First-principles data

GGA-PBEsol predicts that Au2Ag (P63/mmc, No. 194) has a cell volume per atom of 17 Å^3/atom.

PBE+D3(BJ) predicts that ZrSnS3Se (P3m1, No. 156) (-1.2% biaxial strain in the (0001) plane) has a cell length a of 3.634 Å, a unit cell dimension c of 11.85 Å, a volumetric mass density of 4.718 g cm⁻³, a ⟨dNN⟩ of 2.580 Å, a distance from tin to the closest atom in its first coordination shell of 2.573 Å and a longest Sn bond length in the first coordination shell of 2.574 Å.

GGA-PBE gives InGa3P3Sb (Pmm2, No. 25) (-2.4% uniaxial strain along [100]) a longest P bond length in the first coordination shell of 2.581 Å and an average lateral strain of 0.564 %.

GGA-PBE gives Fe2AlB2 MAB phase (+1.6% biaxial strain in the (001) plane) a net spin moment of 0.5 μB/atom. Experimentally, Fe2AlB2 (Cmmm) has a net moment of 0.48 μB/atom (at 2 K, by magnetometry, on a single crystal).

PBE+U predicts that PrFe4Co3O12 (Im-3, No. 204) has a cell volume per atom of 11 Å^3/atom.

GGA-PBE gives Ga4PAs3 (P3m1, No. 156) (at 6 GPa) an electron effective mass m* of 0.15 m0. When GaP0.25As0.75 (alloy, F-43m) is measured, the electron mass is 0.15 m_e (5.7e+18 carriers per cm³, 300 K, n-type, reflectivity and Faraday rotation).

GGA-PBE gives PbSc2B2O7 (R32) a cell volume per atom of 17 Å^3/atom.

PBEsol+SOC gives a sheet of MoSe2 (on the lattice of MoS2) a theoretical Eg (direct) of 1.865 eV.

WC predicts that PbSrSn2O6 (P4/mmm, No. 123) (remark: doubtful) has a hole effective mass mh* harmonically averaged over directions of 1.323 m0.

GGA-PBE predicts that rutile ZnF2 (P42/mnm) (+1.6% biaxial strain in the (001) plane) has a theoretical VBM–CBM gap of 3.5 eV. In experiments on unstrained ZnF2 (P42/mnm), the band gap is 7.0 eV.

RPBE+SOC gives NbMoAs4 (Cm) (+1.2% uniaxial strain along [010]) a theoretical VBM–CBM gap of 0.0 eV.

GGA-PBE gives Fe2Co4TlGa (R-3m, No. 166) (remark: doubtful) an electronic density of states near the Fermi level (within about 0.2 eV) of 0.359 states/eV per atom and a spin polarisation of the electronic states near the Fermi level of 21.53 %.

MACE-MPA-0 (machine-learned potential) gives SrHfRu2Si2 (P4mm, No. 99) a single-crystal elastic constant C44 of 26.98 GPa, a ν_VRH of 0.301, an aggregate compressional wave velocity VP of 4.459 km s⁻¹, an aggregate shear-wave velocity VS of 2.381 km s⁻¹ and a Debye temperature from elastic constants of 290.5 K.

r²SCAN gives BaPbZr2O6 (Pmm2) (+3% biaxial strain in the (001) plane) a half-trace of the in-plane stress tensor (compression negative) of 7.891 GPa.

SevenNet-0 (machine-learned potential) predicts that RbCdF3 (Pm-3m, No. 221) (on the lattice of RbMnF3) has a ν_VRH of 0.378, an aggregate compressional wave velocity VP of 5.083 km s⁻¹, an aggregate shear-wave velocity VS of 2.255 km s⁻¹ and a Debye temperature from elastic constants of 300.0 K. In experiments on unstrained RbCdF3 (cubic perovskite, Pm-3m), the Poisson's ratio is 0.316 (298 K, Hill average of single-crystal elastic constants, ultrasonic pulse), the longitudinal speed of sound is 4.387 km/s (298 K, Hill average of single-crystal elastic constants, ultrasonic pulse) and the transverse speed of sound is 2.274 km/s (298 K, Hill average of single-crystal elastic constants, ultrasonic pulse). In experiments on unstrained RbCdF3 (perovskite (cubic), Pm-3m), the Debye temperature is 294.5 K (298 K, from elastic constants, from room-temperature elastic constants, Hill average).

rev-vdW-DF2 gives ScGe2SbTe5 (P3m1) a theoretical Eg (direct) of 0.415 eV.

r²SCAN gives CsLi3S2 (P-3m1) a cell length a of 5.929 Å, a volumetric mass density of 1.866 g cm⁻³, a ⟨dNN⟩ of 2.495 Å, a distance from sulfur to the closest atom in its first coordination shell of 2.224 Å and a longest S bond length in the first coordination shell of 2.224 Å.

GW (G0W0 from PBE) predicts that GeSi3 (R3m) (-1.5% biaxial strain in the (0001) plane) has a theoretical VBM–CBM gap of 0.9 eV.

PBE+U predicts that Na2V2B2O7 (P-31c, No. 163) has a net spin moment of 0.0 μB/atom.

RPBE predicts that NiAl2 (Immm) has a formation energy of -0.4 eV per atom.

SCAN predicts that rutile VO2 (P42/mnm) has an electronic density of states near the Fermi level (within about 0.2 eV) of 0.432 states/eV per atom, a spin polarisation of the electronic states near the Fermi level of 100 % and a maximum local spin moment of 1.111 Bohr magnetons.

RPBE gives Y2Ru3Ni (R-3m) (+3% biaxial strain in the (11-20) plane, other dimensions held) an electronic density of states near the Fermi level (within about 0.2 eV) of 0.801 states/eV per atom.

r²SCAN predicts that LiSbS2 (I41/amd) has a formation energy of -0.8 eV per atom.

GGA-PBE gives MnCoPdNi (Pmmm, No. 47) (-1% biaxial strain in the (100) plane) an electronic density of states near the Fermi level (within about 0.2 eV) of 1.045 states/eV per atom, a mean carrier speed at the Fermi energy of 2.708 10⁵ m/s, a spin polarisation of the electronic states near the Fermi level of -44.36 %, a maximum local spin moment of 3.371 Bohr magnetons, a strain energy of 1.670 meV per atom and a half-trace of the in-plane stress tensor (compression negative) of -1.869 GPa.